BaYb2NiO5 (Immm): theory against experiment

Volume. Calculations give 13.03 Å³/atom with SevenNet-l3i5 (machine-learned potential), 13.04 Å³/atom with DFT-HSE06, 13.07 Å³/atom with DFT-r2SCAN, 13.26 Å³/atom with r²SCAN+U, 13.22 Å³/atom with MACE-MPA-0 (machine-learned potential) and 13.47 Å³/atom with PET-OMat-S (machine-learned potential). Measurements give 13.11 Å³/atom (diffraction).